Computed values

* L10 AuCu, +1% biaxial strain in the (001) plane: DFT (LDA) volume 14 Å³ per atom; vs measured: unstrained AuCu (P4/mmm): volume 14.39 Å³/atom (diffraction)